According to DFT (PBE), the indium titanium oxide InTiO3 (space group #221) has an average volume per atom of 12.0 A^3/atom.
At the DFT (PBE) level, the yttrium scandium aluminum nitride Y2ScAlN4 (space group #166) (biaxial ε_∥ = +1%, (10-10) plane) shows an average volume per atom of 12.5 A^3/atom.
According to DFT (PBEsol), CsNaSeO4 (space group #164) has an average volume per atom of 17.9 A^3/atom.
At the DFT (r2SCAN) level, PbGeSiO6 (space group #3) shows an average volume per atom of 17.6 A^3/atom.
At the DFT (r2SCAN) level, Nd2S2Te (space group #164) (remark: doubtful: the cell isn't fully relaxed) shows an average volume per atom of 28.6 A^3/atom. Experiment gives it a volume of 28.33 Å³/atom (diffraction).
According to PET-OMat-S+D3(BJ) (machine-learned potential), MoSeTe (space group P-6m2) has an average volume per atom of 21.8 A^3/atom.
According to DFT (PBE), cubic perovskite LaAlO3 (biaxial ε_∥ = +1%, (001) plane) has an average volume per atom of 11.2 A^3/atom. Experimentally, unstrained LaAlO3 (Pm-3m) has a volume of 11.08 Å³/atom (diffraction).
At the PET-MAD-S 1.6 (machine-learned potential) level, Ta2Nb2AsP3 (space group #8) shows an average volume per atom of 16.3 A^3/atom.
According to PET-OMat-S (machine-learned potential), 2H-SiC (biaxial ε_∥ = -0.75%, (0001) plane) has an average volume per atom of 10.4 A^3/atom. In the lab, unstrained SiC (P63mc) shows a volume of 10.34 Å³/atom (diffraction).
According to DFT (PBE), the cesium lanthanum silicide CsLaSi4 (space group #47) has an average volume per atom of 28.8 A^3/atom.
At the DFT (PBEsol) level, Cs2AuSbCl6 (space group #123) shows an average volume per atom of 30.2 A^3/atom.
At the DFT (r2SCAN) level, LaYLuScO6 (space group R3) shows an average volume per atom of 15.9 A^3/atom.
At the SevenNet-l3i5 (machine-learned potential) level, the scandium magnesium oxide Sc2MgO4 (space group #160) shows an average volume per atom of 12.5 A^3/atom.
At the rVV10+SOC level, cubic CsGeI3 (space group #221) shows an average volume per atom of 42.2 A^3/atom. In the lab, CsGeI3 (R3m) shows a volume of 42.79 Å³/atom (293 K, diffraction).
According to PBE+D3(BJ), GaBNAs (space group #187) has an average volume per atom of 16.8 A^3/atom.
At the DFT (PBE) level, corundum-type In2O3 (space group #167) shows an average volume per atom of 13.5 A^3/atom. In the lab, it shows a volume of 12.61 Å³/atom (diffraction).
At the SevenNet-0 (machine-learned potential) level, the Mn-Fe-Ni compound MnFeNi (space group #8) (+0.75% [010] uniaxial strain) shows an average volume per atom of 10.7 A^3/atom.
According to GFN1-xTB (tight binding), AlB3P4 (space group Imm2) (remark: doubtful: it relaxed to a cell whose proportions differ from the given one's by over 8%) has an average volume per atom of 19.2 A^3/atom.
According to PET-MAD-S 1.6 (machine-learned potential), the Zn-Sn compound ZnSn (space group #119) has an average volume per atom of 22.0 A^3/atom.
According to MACE-MPA-0 (machine-learned potential), CuWO4 (space group P-1) (-0.5% uniaxial strain along [010]) has an average volume per atom of 11.9 A^3/atom. In experiments on unstrained CuWO4 (P-1), the volume is 11.10 Å³/atom (diffraction).
At the DFT (PBEsol) level, the sodium copper sulfide Na2Cu4S3 (space group #12) (biaxial ε_∥ = +1.2%, (010) plane) shows an average volume per atom of 16.3 A^3/atom. In experiments on unstrained Na2Cu4S3 (C2/m), the volume is 16.50 Å³/atom (diffraction).
At the DFT (PBEsol) level, Hf3SnO8 (space group Pmm2) shows an average volume per atom of 11.0 A^3/atom.
At the SCAN level, rock-salt HfN (space group Fm-3m) (at 6 GPa) shows an average volume per atom of 11.1 A^3/atom. In experiments on HfN (Fm-3m) at ambient pressure, the volume is 11.53 Å³/atom (diffraction).
According to r2SCAN+rVV10, TiNbW2S4Se4 (space group #187) has an average volume per atom of 20.0 A^3/atom.